Computed values

crystal; symmetry; system; method; remark; result; experiment
In3Ga3As2Sb4; No. 8; -; PET-OMAD-S (machine-learned potential); -; min. optical phonon freq. at Γ (imag. as negative) 29.68 cm-1; -
SnCoAg2; No. 6; ferromagnetic; WC; -; calculated VBM–CBM gap 0.00 eV; -
Be3B2O6; No. 136; uniaxial [100] strain of -3%; DFT (PBEsol); -; V/N 6.8 Å³/atom; -
CuLi2RbO2; No. 107; -; MACE-MPA-0 (machine-learned potential); doubtful: it relaxed to a cell whose proportions differ from the given one's by over 8%; V/N 13.8 Å³/atom; -
Cr4AlAgS8; No. 216; -; DFT (PBE); -; magnetic moment per atom 0.86 μB per atom; -
ordered WS1.5Se0.5; -; sheet; r²SCAN+rVV10; doubtful: it includes the strain energy of another functional's geometry; formation enthalpy -0.81 eV/atom; -
ferrous selenide (FeSe); -; sheet, uniaxial Δa/a0 = +2%, with a the shortest lattice vector; r2SCAN meta-GGA; doubtful; density of electronic states g(E) within roughly 0.2 eV on either side of the Fermi level 0.653 states/eV per atom; -
ZrTa; Pm-3m; -; DFT (PBEsol); -; calculated VBM–CBM gap 0.00 eV; -
MnGe4Se2Te3; No. 107; -; DFT (PBE); -; V/N 25.1 Å³/atom; -
Al4LuBaGe4; No. 10; -; WC; -; density of electronic states g(E) within roughly 0.2 eV on either side of the Fermi level 0.230 states/eV per atom; -
ordered HgS0.5Te0.5; No. 115; -0.5% isotropic strain within the (001) plane; DFT (PBE); -; "strain-induced change in total energy 0.203 meV per atom; mean in-plane stress σ∥ (positive = tensile) -0.197 GPa"; -
ZnPb2S2Te; No. 107; 3 GPa; DFT-LDA; -; density of electronic states g(E) within roughly 0.2 eV on either side of the Fermi level 0.206 states/eV per atom; -
ordered InP0.6As0.4; No. 8; uniaxial [001] strain of -1%; r2SCAN meta-GGA; -; V/N 26.7 Å³/atom; -
Ni3Pt2Ge2Si3; No. 156; 12 GPa; SCAN; -; density of electronic states g(E) within roughly 0.2 eV on either side of the Fermi level 0.399 states/eV per atom; -
Sn2CO2; -; sheet, in-plane εxx = εyy = +6%; DFT (PBEsol); -; mean in-plane stress (σxx + σyy)/2 (negative in compression) 5.008 N/m; -
vanadium mononitride (VN); No. 225; 9 GPa; GFN1-xTB (tight binding); -; V/N 7.9 Å³/atom; VN (Fm-3m) at ambient pressure: volume = 8.82 Å³/atom (293 K, diffraction)